When the (100) surface of perovskite calcium tin oxide (11.4 Å thick film) is calculated with PBEsol, the ionization energy is 6.3 eV. Experiment gives CaSnO3 (Pnma) an ionisation energy of 8.207 eV (film, 17 nm, in situ UPS).

When ZrTa2Nb3 (P4/mmm) is calculated with TM (remark: doubtful: it includes the strain energy of another functional's geometry), the formation energy per atom is 0.0 eV/atom.

When cubic Ag3Pt (No. 221) is calculated with rMS-RPBEl (remark: doubtful), the N(E) within ~0.4 eV of EF is 0.310 states/eV per atom.

We ran PBEsol on neutral Zr_Cu in tetragonal CuZr4P (No. 124) (24-atom supercell) and found that its N(E) within ~0.4 eV of EF is 0.854 states/eV per atom.

We ran r2SCAN on a neutral Ca vacancy in Ca2VO3 (C2/m) (48-atom cell, from the pure elements) and found that its formation enthalpy is 3.2 eV.

We ran BEEF-vdW on Lu_Ca in monoclinic calcium tungsten oxide (No. 15) (site fraction 1/4) and found that its total spin magnetic moment of the cell is 1 μ_B.

We ran PBEsol on Mo substituting for V (site 2 of 3) in Ba2V3O9 (P21) (1 in 6) and found that its substitution energy is 1.7 eV.

When tetragonal AuFr5Br4 (No. 139) is calculated with PET-MAD-S 1.6 (machine-learned potential), the average volume per atom is 50 Å³/atom.

We ran PBEsol on Bi_Sn in a sheet of SnNiTiS3 (site fraction 1/6) and found that its N(E) within ~0.4 eV of EF is 0.446 states/eV per atom.

We ran r2SCAN+rVV10 on Cu_Ni (site 1 of 3) in monoclinic In5AgAuNi5 (No. 8) (site fraction 1/15) and found that its substitution energy is 0.2 eV.

We ran HSE06 on Na_Zn in chalcopyrite-type zinc tin antimonide (site fraction 1/8) and found that its theoretical largest spacing between adjacent energy levels near the Fermi level is 0.352 eV and its theoretical energy gap between occupied and unoccupied states is 0.000 eV. When undoped ZnSnSb2 (chalcopyrite, I-42d) is measured, the band gap is 0.4 eV.

We ran r2SCAN on Hf_Zr in cubic SnNiPdZr (No. 216) (site fraction 1/8) and found that its substitution energy is 0.1 eV.

When trigonal Pb6Se5Te (No. 164) is calculated with MS0 (remark: doubtful), the mh* (harmonic average over directions) is 0.121 m_e.

When orthorhombic K2CsI2Br (No. 65) is calculated with MS-PBEl (remark: doubtful), the mh* (harmonic average over directions) is 1.241 m_e.

When a sheet of TaMo4S10 (Cm) (2 layers) is calculated with rev-vdW-DF2, the theoretical band gap is 0.0 eV.

We ran r2SCAN+D3(BJ) on WMoSSe3 (P2/m) and found that its average volume per atom is 20 Å³/atom.

When Ir_Cu in stannite CZGS (No. 121) (site fraction 1/8) is calculated with r2SCAN+D3(BJ)-ATM (remark: doubtful), the substitution energy is 2.8 eV.

We ran SevenNet-l3i5 (machine-learned potential) on monoclinic PdV5 (No. 12) and found that its lowest optical phonon frequency at Γ (imaginary shown as negative) is 73.89 cm^-1.

When the (100) surface of tetragonal TaHfVO6 (No. 102) (7.1 Å thick film) is calculated with HSE06, the surface energy per unit area is 1.3 J/m2.

When Au substituting for Zn in Ag2Zn2Sn (P4/mbm) (1 in 12) is calculated with r2SCAN, the N(E) within ~0.4 eV of EF is 0.275 states/eV per atom.

When the (100) surface of orthorhombic MoYO3 (No. 62) (11.8 Å thick film) is calculated with LDA (remark: not the ground state), the N(E) within ~0.2 eV of EF is 0.650 states/eV per atom, the spin polarization around the Fermi energy is 11.34 % and the largest single-site spin moment (m_max) is 1.444 μ_B.

We ran MACE-MPA-0 (machine-learned potential) on monoclinic CoMg3F8 (No. 12) and found that its average volume per atom is 12 Å³/atom.

We ran PBEsol on the (11-20) surface of rhombohedral GaZnAg2Sc4 (No. 166) (4.7 Å thick film) and found that its N(E) within ~0.2 eV of EF is 1.324 states/eV per atom.

We ran AM05 on monoclinic Sc3Ca2Se6 (No. 12) (remark: doubtful: it includes the strain energy of another functional's geometry) and found that its formation energy per atom is -1.8 eV/atom.